Calculated properties

- In2Mg2O5 (No. 194), +2% biaxial strain in the (11-20) plane: SCAN calculated direct gap Eg,dir 2.041 eV
- ordered TlCl0.75Br0.25 (No. 47): DFT (PBE) calculated direct gap Eg,dir 2.061 eV
- Ge2Pt3SiTi3 (No. 156): hybrid DFT (HSE06) calculated direct gap Eg,dir 2.192 eV
- BaO2STi (No. 123), at 7.5 GPa: hybrid DFT (HSE06) calculated direct gap Eg,dir 1.656 eV
- Cd5MgS5Se (No. 157): PBEsol+D3(BJ) calculated direct gap Eg,dir 1.216 eV
- 8H-silicon carbide, +1.6% biaxial strain in the (0001) plane, other dimensions held: DFT (PBE) calculated direct gap Eg,dir 2.857 eV [expt.: unstrained SiC (cubic, F-43m): smallest direct gap = 6.0 eV (300 K)]
- ordered LiTa0.5Nb0.5O3 (No. 5), -2.25% biaxial strain in the (001) plane, other dimensions held: DFT (PBE) calculated direct gap Eg,dir 3.783 eV
- ScGaZnO4 (R3m): GW (G₀W₀@PBE) calculated direct gap Eg,dir 4.245 eV
- Al3As4B (No. 38): HSE03 calculated direct gap Eg,dir 0.989 eV
- GeO6Si2 (No. 21), -0.75% biaxial strain in the (001) plane: DFT (r2SCAN) calculated direct gap Eg,dir 5.319 eV
- CsCl-type cesium auride, +1% uniaxial strain along [110]: DFT (PBE) calculated direct gap Eg,dir 1.770 eV
- ordered CdSe0.5Te0.5 (No. 156), +1.6% biaxial strain in the (0001) plane, other dimensions held: hybrid DFT (HSE06) calculated direct gap Eg,dir 1.125 eV
- Sn2SeTe, sheet, +2% biaxial strain in its plane: DFT (PBE) calculated direct gap Eg,dir 0.847 eV
- cubic perovskite lanthanum aluminate, +1.5% biaxial strain in the (111) plane: DFT (PBE) calculated direct gap Eg,dir 3.474 eV [expt.: unstrained LaAlO3 (R-3c): band gap = 5.6 eV (single crystal, optical measurement)]
- In2AlPSb2 (I-4m2): DFT (PBE) calculated direct gap Eg,dir 0.265 eV
- GeN4Si2 (No. 6), +1.6% uniaxial strain along [001]: HSE06@PBE calculated direct gap Eg,dir 5.269 eV
- HfPtSi (No. 216): DFT (r2SCAN) calculated direct gap Eg,dir 2.478 eV
- ordered In0.5Al0.5N (No. 156), +1% uniaxial strain along [0001]: WC calculated direct gap Eg,dir 0.786 eV [expt.: In0.5Al0.5N (alloy, wurtzite, P63mc): optical gap = 2.56 eV (film, sputtered on sapphire, degenerate n-type 10^20-10^21 cm-3, Burstein-Moss shifted)]
- ZnTe (zinc telluride) (No. 216), -1% biaxial strain in the (001) plane: LAK calculated direct gap Eg,dir 1.772 eV [expt.: unstrained ZnTe (F-43m): band gap = 2.26 eV (298 K)]
- GeSi5N8 (Pm): r2SCAN0 calculated direct gap Eg,dir 6.917 eV
- CuLi2Sb (No. 216): DFT (PBE) calculated direct gap Eg,dir 1.032 eV
- ordered Si0.5Ge0.5 (No. 8): HSEsol calculated direct gap Eg,dir 1.496 eV
- Al4S3Se3 (P2/m): B3LYP calculated direct gap Eg,dir 1.776 eV
- HfS6TiZr, freestanding sheet: HSE03 calculated direct gap Eg,dir 1.866 eV
- ordered Ge1.5Si1.5N4 (No. 9): DFT (PBE) calculated direct gap Eg,dir 3.624 eV
- AgBiNCl (R3m): r2SCAN+rVV10 calculated direct gap Eg,dir 1.609 eV
- BiCu3S3 (No. 148), +1.6% biaxial strain in the (0001) plane, other dimensions held: DFT (PBEsol) calculated direct gap Eg,dir 0.538 eV [expt.: BiCu3S3 (P212121): smallest direct gap = 1.18 eV (film, 80 K, optical absorption onset)]
- ordered Ga1.5Al0.5O3 (No. 8), +1.6% biaxial strain in the (001) plane: GLLB-SC calculated direct gap Eg,dir 4.997 eV [expt.: Ga1.5Al0.5O3 (alloy, monoclinic beta, C2/m): band gap = 5.15 eV (film, XPS energy loss onset)]
- ordered GaP0.5As0.25Sb0.25 (No. 25), +1% biaxial strain in the (100) plane: r2SCAN0 calculated direct gap Eg,dir 1.785 eV
- C2SiTi (No. 156), +0.8% biaxial strain in the (11-20) plane: hybrid DFT (HSE06) calculated direct gap Eg,dir 1.693 eV
- ordered Sr0.5Ca0.5Zr0.5Ti0.5O3 (No. 85): DFT (PBE) calculated direct gap Eg,dir 2.772 eV
- MoSSe (No. 187), -1.5% biaxial strain in the (0001) plane: PBE+D3(BJ) calculated direct gap Eg,dir 1.051 eV